| Crystal | Space group | Case | measured | Method | Remark | Result |
|---|---|---|---|---|---|---|
| CoC₂N₂S₂ | C2/m | at 2 GPa | CoC2N2S2 (C2/m) at ambient pressure: ordered moment = 3.02 μB (for Co, 1.5 K, neutron powder diffraction) | PBEsol+SOC | - | largest atomic spin magnetic moment 0.856 μ_B; largest single-atom μ_orb (magnitude) 0.033 μ_B |
| GeCu₂O₄ | C2/c | +2.4% [100] uniaxial strain | unstrained GeCu2O4 (I41/amd): ordered moment = 0.89 μB (for Cu, 2 K, neutron powder diffraction) | DFT (LDA) | - | largest atomic spin magnetic moment 0.000 μ_B |
| Sc3VO4Br4 | Fmm2 | at 3 GPa | - | rev-vdW-DF2+U | - | largest atomic spin magnetic moment 1.906 μ_B |
| copper metasilicate | Pmma | - | - | TM | not the ground state | largest atomic spin magnetic moment 0.679 μ_B |
| MnS2 | R-3m | - | MnS2 (pyrite, Pa-3): ordered moment = 5 μB (for Mn) | hybrid DFT (HSE06) | - | largest atomic spin magnetic moment 3.441 μ_B |
| RhO₂F₆ | P1̄ | at 4 GPa | - | r2SCAN+D3(BJ) | - | largest atomic spin magnetic moment 1.254 μ_B |
| CuCl₃ | C2/m | - | - | EV93 | - | largest atomic spin magnetic moment 0.728 μ_B |
| ScCrCu₂O₄ | P2/m | at the lattice parameters of Cu₂CrGaO₄ | - | mBEEF | - | largest atomic spin magnetic moment 2.882 μ_B |
| MoWO4 | P4/mmm | - | - | DFT (LDA) | doubtful: a missing or small moment may come from starting with too little spin, or none | largest atomic spin magnetic moment 1.313 μ_B |
| nickel gallium sulfide | C2/m | - | - | r2SCAN+rVV10 | - | largest atomic spin magnetic moment 1.413 μ_B |
| IrLa₆O₁₂ | R3̄ | +2.4% [0001] uniaxial strain | - | hybrid DFT (HSE06) | - | largest atomic spin magnetic moment 1.494 μ_B; E_strain 4.007 meV per atom; uniaxial tensile stress (negative in compression) 3.233 GPa |
| MgVO3 | Cmcm | +0.8% biaxial strain in the (100) plane | - | DFT-PBEsol | - | largest atomic spin magnetic moment 0.757 μ_B; E_strain 1.440 meV per atom; mean biaxial stress (tension positive) 2.058 GPa |